First-principles data

Within PBE+D3(BJ), rhombohedral SbI3 in R-3 (+2% biaxial strain in the (0001) plane) is found to have an atomic volume of 41 Å3/atom. Measurements on unstrained SbI3 (R-3) find a volume of 42.20 Å³/atom (diffraction).
Within PBEsol, BaPbSn$_{2}$O$_{6}$ in P4/mmm (sheared by +1.2% between the [100] and [001] axes) is found to have an E$_{strained}$ − E$_{unstrained}$ of 0.527 meV atom⁻¹ and a σ$_{shear}$ of 1.020 GPa.
NbMoCo in Ima2 was studied in PET-OMat-S (machine-learned potential), where its atomic volume equals 15 Å3/atom.
Within PBEsol, GaSbSTe$_{2}$ in R3m is found to have an atomic volume of 25 Å3/atom.